Computed values

## monoclinic Zr2ZnNaF11 in C2/m
DFT (r2SCAN) results
volume: 14.2 A^3/atom
experimental value: volume = 13.96 Å³/atom (293 K, diffraction)

## cubic RuYNaH6 in F-43m
DFT (r2SCAN) results
volume: 9.5 A^3/atom

## orthorhombic Y6B7F6 in Amm2
r²SCAN+rVV10 results
volume: 13.3 A^3/atom

## LiLa4AgO8 in Cmmm
DFT (r2SCAN) results
volume: 14.7 A^3/atom

## monoclinic AlBiO3 in Cm
DFT (r2SCAN) results
volume: 11.9 A^3/atom

## triclinic calcium arsenate fluoride apatite
DFT (r2SCAN) results
volume: 13.3 A^3/atom
experimental value: volume = 13.46 Å³/atom (diffraction)

## tetragonal cesium hexaiodoplatinate in I4/mmm
r²SCAN+rVV10 results
volume: 39.9 A^3/atom
experimental value: Cs2PtI6 (Fm-3m): volume = 40.73 Å³/atom (diffraction)

## KNa3H4 in Pm-3m
HSE06+D3 results
volume: 15.1 A^3/atom

## monoclinic lithium zinc orthosilicate in Pc
r²SCAN+rVV10 results
volume: 10.1 A^3/atom

## orthorhombic OsNbB3 in Cmcm
DFT (r2SCAN) results
volume: 9.5 A^3/atom

## NaBe4AlP4 in I-4m2
r²SCAN+rVV10 results
volume: 15.8 A^3/atom

## ThCr2Si2-type Rh2BaAs2 in I4/mmm
DFT (PBEsol) results
volume: 20.6 A^3/atom

## tetragonal MgY2Ge2 in P4/mbm
DFT (r2SCAN) results
volume: 22.3 A^3/atom

## tetragonal Na5As2H in P4mm
DFT (PBEsol) results
volume: 22.1 A^3/atom

## BaCaSi in P4/nmm
DFT (r2SCAN) results
volume: 33.8 A^3/atom

## lead-tin yellow type I (Pb2SnO4) in P42/mbc
DFT (r2SCAN) results
volume: 17.6 A^3/atom

## monoclinic iodine(V) oxide in P21/c
r²SCAN+D4 results
volume: 15.2 A^3/atom

## tetragonal BiSn2Ca2Na in P4/mmm
DFT (r2SCAN) results
volume: 28.4 A^3/atom

## monoclinic NiBa2H6 in C2/m
DFT (r2SCAN) results
volume: 14.8 A^3/atom

## tetragonal Cu2SiSe4 in I-4
DFT (r2SCAN) results
volume: 21.8 A^3/atom

## orthorhombic Bi13Ni4I6 in Immm
r²SCAN+rVV10 results
volume: 31.6 A^3/atom

## trigonal Pt2YSrSb2 in P-3m1
DFT (PBEsol) results
volume: 24.1 A^3/atom

## trigonal Ca2C6Te in P-3m1
DFT (PBE) results
volume: 14.9 A^3/atom

## trigonal ZrNaCsI6 in P312
r²SCAN+rVV10 results
volume: 48.5 A^3/atom